Nb4C3N [Pm-3m] by SevenNet-0 (machine-learned potential) => volume per atom 11 Å³ per atom
GaGe2SbTe5 [P3m1] by r²SCAN+rVV10 => volume per atom 28 Å³ per atom
TaTi4C5 [#139], (100) biaxial strain, ε = +1.6% by GFN1-xTB (tight binding) => volume per atom 9 Å³ per atom
Mg2OsH6 [#225] by PW91 => volume per atom 8 Å³ per atom
ordered BaZr0.5Ti0.5O3 [#123], under 6 GPa pressure by PBEsol => volume per atom 13 Å³ per atom
cubic BaZrO3 [Pm-3m] by HSE06@PBE => calculated direct gap Eg,dir 5.242 eV; vs lab value: smallest direct gap = 4.89 eV (cubic perovskite, UV-visible transmittance)
AgInPCl [P3m1], +1.5% biaxial strain in the (10-10) plane by PBE => lowest zone-centre optic mode frequency (negative when imaginary) 21.73 cm⁻¹
Co3GaN [#221] by PBEsol => magnetic moment 0.5 Bohr magnetons per atom